Simulation summary

optB86b-vdW predicts that a (100)-oriented surface of FeTeS (space group Pmn21, #31) (5.4 Å slab) (remark: doubtful) has a work function Φ of 4.92 eV.
PET-OMat-S+D3(BJ) (machine-learned potential) gives MgCd2Zn2Te5 (space group R3m) a heat of formation of -0.44 eV per atom.
PBE gives a (11-20)-oriented surface of ordered GaAs0.4Sb0.6 (space group R3m, #160) (6.3 Å slab) (remark: doubtful: it includes the strain energy of another functional's geometry) a specific surface energy of 0.46 J m⁻².
PBEsol predicts that a nitrogen atom occupying a germanium lattice site in ordered Si0.5Ge0.5 (space group C2/m, #12) (-1% biaxial strain in the (11-20) plane (cubic {110}), 12.5% N substitution) (remark: doubtful) has a net spin magnetization integrated over the cell of 0.214 μB and a maximum spin magnetic moment on a single atom of 0.043 μB.
PBEsol gives an aluminum atom occupying a cadmium lattice site (site 1 of 5) in Cd5HgS6 (space group Pm, #6) (site fraction 1/10) a substitutional energy of -0.38 eV.
LDA predicts that a (001)-oriented surface of Hf3CN2 (space group Immm, #71) (19.3 Å slab) (remark: doubtful: it includes the strain energy of another functional's geometry) has a specific surface energy of 3.13 J m⁻².
WC predicts that Ag substituting for Mg in BaMg2P2 (space group P-3m1) (1 in 12) has a computed max. energy gap near EF of 0.940 eV and a computed energy of the lowest unoccupied state relative to the highest occupied state of 0.000 eV.
r2SCAN predicts that a bismuth atom occupying a sulfur lattice site (next to 1 Ta and 2 W) in ordered Ta0.5Nb0.5WS4 (space group Pmm2, #25) (12.5% Bi doping) has a near-Fermi-level density of states (DOS, window half-width ≈ 0.4 eV) of 0.360 states/eV per atom.
PBEsol predicts that Cd substituting for Cu in NaCuO (space group I4/mmm) (1 in 12) (remark: doubtful: the moment doesn't fit the electron count, so bands are partly filled on this k-mesh) has a net spin magnetization integrated over the cell of 0.565 μB and a maximum spin magnetic moment on a single atom of 0.068 μB.
Experimentally, Ni (Fm-3m) has a mean surface energy of 2.28 J/m². PET-OMat-S (machine-learned potential) predicts that the (001) surface of Ni (space group Fm-3m) (15.6 Å film) has a specific surface energy of 2.44 J m⁻².
mBJ gives CdCuGeO4 (space group Pmc21, #26) a maximum spin magnetic moment on a single atom of 0.773 μB.
When InGaO3 (P63/mmc) is measured, the volume is 11.42 Å³/atom (diffraction). PBEsol predicts that beta-InGaO3 has a cell volume per atom of 12.3 A^3/atom.
PBEsol gives a (11-20)-oriented surface of ordered Ga0.5Al0.5P (space group P3m1, #156) (9.6 Å slab) an electron affinity (EA) of 4.06 eV.
AM05 predicts that a neutral missing aluminum atom (site 4 of 4) in ordered In0.2Al0.8Sb (space group P1, #1) (periodic cell with 30 atoms) (remark: doubtful) has a net spin magnetization integrated over the cell of 0.000 μB and a maximum spin magnetic moment on a single atom of 0.000 μB.
LDA predicts that a chlorine atom occupying an oxygen lattice site in perovskite barium stannate (site fraction 1/24) has a unit-cell edge length a of 4.150 Å, an average bond length at the dopant site (2 nearest neighbors) of 2.374 Å and a volume change per atom of 4.476 %.
LAK gives a lutetium atom occupying a lanthanum lattice site in LaBC (space group I4mm, #107) (site fraction 1/8) a near-Fermi-level density of states (DOS, window half-width ≈ 0.4 eV) of 0.138 states/eV per atom.
As measured, MgSiN2 (R-3m) has a = 2.838, c = 14.558 Å (powder). As measured, MgSiN2 (Pna21) has a density of 3.12 g/cm³ (X-ray density, X-ray powder diffraction). PBE predicts that MgSiN2 (space group R-3m) has a unit-cell edge length a of 2.851 Å, a unit-cell parameter c of 14.69 Å, a density of 3.876 g/cm3, a mean NN distance of 1.999 Å and an average bond length from Mg to its 6 closest atoms of 2.174 Å.
WC gives the (100) surface of Mg3F2Br4 (space group I4/mmm) (15.4 Å film) an electron affinity (EA) of 3.58 eV.
PBEsol gives a (001)-oriented surface of orthorhombic barium chloride (space group Pnma, #62) (4.7 Å slab) a specific surface energy of 0.19 J m⁻².
PBEsol gives a (11-20)-oriented surface of ordered CdS0.5Se0.5 (space group R3m, #160) (6.4 Å slab) an electron affinity (EA) of 4.14 eV.
PBEsol gives the (11-20) surface of CuPt-ordered In2PAs (space group R3m) (8.4 Å film) a specific surface energy of 0.60 J m⁻².
Experiment gives Cr (Im-3m) a mean surface energy of 2.3 J/m² (at the melting point). PBEsol gives a (001)-oriented surface of bcc chromium (5.6 Å slab) (remark: doubtful) a specific surface energy of 3.95 J m⁻².
LDA gives a (100)-oriented surface of NiFe (space group C2/m, #12) (4.1 Å slab) a work function Φ of 4.87 eV.
PET-OMat-S (machine-learned potential) gives a neutral missing selenium atom in a sheet of Hf3SnSe2S6 (36-atom supercell, referenced to the pure elements) a ΔEf of 1.12 eV.